Compound	Space group	Case	Method	Remark	Result	measured
Cs2SrCdBr6	#225	-	mBEEF	-	theoretical smallest valence-to-conduction band gap at the same k-point 3.844 eV	-
L10 AuCu	-	-1.6% uniaxial strain along [001]	HSE06 hybrid DFT	-	DOS near E_F (about ±0.2 eV) 0.203 states/eV per atom	-
Ga5AlP2Sb4	P3m1	-	r2SCAN50	-	volume per atom 25.2 Å3/atom	-
TiAg5	#123	on the lattice of ZrAg5	HISS	-	theoretical energy gap 0.00 eV	-
Zn4SeS2Te	#82	+1% biaxial strain in the (100) plane	Stillinger-Weber (force field)	-	E_strained − E_unstrained 1.593 meV per atom; ⟨σ_∥⟩ (tension positive) 1.105 GPa	-
WSSe	P-3m1	-0.8% biaxial strain in the (0001) plane	MVS	-	theoretical smallest valence-to-conduction band gap at the same k-point 1.909 eV	WSSe (alloy, P63/mmc): optical gap = 1.77 eV (1 layer, micro-photoluminescence peak)
gold(III) phosphate	#82	-	GGA-PBEsol	doubtful: two programs disagree under PBEsol	enthalpy of formation -1.33 eV/atom	-
NaLa2TaS2O4	P1	-	r2SCAN meta-GGA	-	volume per atom 18.2 Å3/atom	-
half-Heusler TaIrSn	-	-	rSCAN	-	theoretical smallest valence-to-conduction band gap at the same k-point 1.842 eV	smallest direct gap = 2.4 eV (powder, diffuse reflectance)
Ga4AlSb4As	#119	-	DFT-LDA	-	K_0 59 GPa	-
Ca2Rh3	Immm	-	WC	doubtful: it includes the strain energy of another functional's geometry	enthalpy of formation -0.29 eV/atom	-
Ca3NF3	#11	-	GGA-PBEsol	-	volume per atom 15.0 Å3/atom	-
CdHgZnSe3	#8	-	HSE06 hybrid DFT	-	theoretical energy gap 0.97 eV	-
In2AlP3	#36	-	r2SCAN meta-GGA	-	frequency of the lowest Γ-point optical mode (negative values denote imaginary frequencies) 62.51 1/cm; direction-averaged lattice contribution to the thermal conductivity at 300 K 29.32 W/m-K; directionally averaged lattice thermal conductivity at 300 K without isotope scattering 29.40 W/m-K	-
AgCuN2	#12	-	r2SCAN meta-GGA	without LO-TO splitting	maximum zone-center phonon frequency (no LO-TO splitting) 574 1/cm	-
BaSb2O6	P4/mmm	+1% biaxial strain in the (001) plane	GGA-PBEsol	-	DOS near E_F (about ±0.2 eV) 0.251 states/eV per atom; E_strained − E_unstrained 2.756 meV per atom; ⟨σ_∥⟩ (tension positive) 2.994 GPa	-
CrHfAs2	#164	+1% biaxial strain in the (0001) plane	HSE06 hybrid DFT	-	net magnetization 0.00 μ_B/atom	-
CsRb2At3	P-3m1	-	r2SCAN meta-GGA	-	volume per atom 57.1 Å3/atom	-
Ag2BC2	#139	on the lattice of Mg2BC2	GGA-PBEsol	-	mean distance to the closest neighbouring atom 1.784 Å; mean bond length between the Ag site and its 5 nearest neighbours 2.309 Å	-
AlClBrI	P21/m	-	r2SCAN+D3(BJ)	-	conduction-band effective mass 0.50 m0	-
ZnAt2	P42/nmc	-	RS-DDH	-	theoretical smallest valence-to-conduction band gap at the same k-point 2.653 eV	-
wurtzite boron nitride	-	-	PBEsol on HSE06 bands+SOC	-	directionally averaged electron mobility at 300 K 2508 cm²/(V s); electron mobility (⊥ c, 300 K) 2374 cm²/(V s); μ_e along c at 300 K 2776 cm²/(V s); μ_n (∥ stress, 300 K) 2374 cm²/(V s); electron mobility μ_e at 300 K averaged over directions normal to the stress axis 2575 cm²/(V s); μ_p at 300 K (isotropic average) 491.0 cm²/(V s)	BN (F-43m): electron mobility = 825 cm²/(V s) (295 K, Hall mobility, Hall effect); BN (cubic, F-43m): electron mobility = 200 cm²/(V s) (300 K), hole mobility = 500 cm²/(V s) (5e+18 carriers per cm³, Hall mobility, p-type)
Nb2NiAl3	#194	-	vdW-DF-cx	-	DOS near E_F (about ±0.4 eV) 0.495 states/eV per atom	-
LuRu	#221	-	r2SCAN+SOC	-	theoretical energy gap 0.00 eV	-
TaCoGe	#129	+1.5% uniaxial strain along [001], other dimensions held	r2SCAN meta-GGA	-	DOS near E_F (about ±0.2 eV) 0.393 states/eV per atom; E_strained − E_unstrained 3.925 meV per atom; uniaxial stress (+ tensile, − compressive) 5.871 GPa	-
InSiCN	#156	-	GGA-PBEsol	-	K_0 172 GPa	-
α-PbBiVO5	-	-	r2SCAN+SOC	-	theoretical smallest valence-to-conduction band gap at the same k-point 3.049 eV	-
Zn3Y2Mn	P4/mmm	-	OFR2	-	theoretical energy gap 0.00 eV	-
LuInNb2O8	Cm	-	DFT-LDA	doubtful: it includes the strain energy of another functional's geometry	enthalpy of formation -3.01 eV/atom	-
RbAg2H3	#71	-	GGA-PBEsol	-	enthalpy of formation 0.06 eV/atom	-
HfTi2In	#47	-	GGA-PBEsol	-	K_0 108 GPa	-
MgCdZn2O4	#25	-	HSE06 hybrid DFT	-	theoretical energy gap 2.23 eV	-